Calculated properties

In experiments on undoped LiTaO3 (R3c), the band gap is 4.5 eV (UV absorption edge). Calculations on substitutional Sc on the Li site (ScLi) in LiNbO3-type LiTaO3 (substitution level 1/8) with LC-ωPBE (remark: doubtful: the moment doesn't fit the electron count, so bands are partly filled on this k-mesh) yield a calculated largest energy gap near the Fermi level of 7.238 eV, a calculated highest occupied to lowest unoccupied eigenvalue gap of 0.000 eV, a total spin moment per cell of 0.500 μ_B and a maximum local spin moment of 0.154 μ_B.

With DD-RSH-CAM, we obtain for substitutional Al on the B site (AlB) in Li3ScB2O6 (space group P2_1/c, no. 14) (substitution level 1/8) a calculated largest energy gap near the Fermi level of 9.161 eV and a calculated highest occupied to lowest unoccupied eigenvalue gap of 9.161 eV.

With DFT-LDA, we obtain for ordered In0.25Ga0.5Al0.25As (space group Pmm2, no. 25) a calculated largest energy gap near the Fermi level of 0.272 eV and a calculated highest occupied to lowest unoccupied eigenvalue gap of 0.272 eV.

As measured, undoped MgSiO3 (enstatite, Pbca) has a band gap of 8.8 eV (300 K, normal-incidence specular reflectance). With r²SCAN+D3(BJ), we obtain for W substituting for Mg in bridgmanite (MgSiO3) (space group Pnma) (1 in 8) a calculated largest energy gap near the Fermi level of 2.243 eV and a calculated highest occupied to lowest unoccupied eigenvalue gap of 2.243 eV.